| Formula | Space group | System | experiment | Functional | Total magnetic moment per atom [μ_B/atom] |
|---|---|---|---|---|---|
| monoclinic NaFeO2 | #12 | -1.5% biaxial strain in the (001) plane | unstrained NaFeO2 (R-3m): saturation moment per atom = 1.25 μB (in a saturating field, pulsed-field magnetization to 25 T) | DFT (PBE) | 0.00 |
| EuPb6F12Br2 | P-6 | - | - | PBE+U | 0.33 |
| CoVO2F2 | Ama2 | - | - | r2SCAN meta-GGA | 0.33 |
| VSe | Cmcm | - | - | mBJ | 0.00 |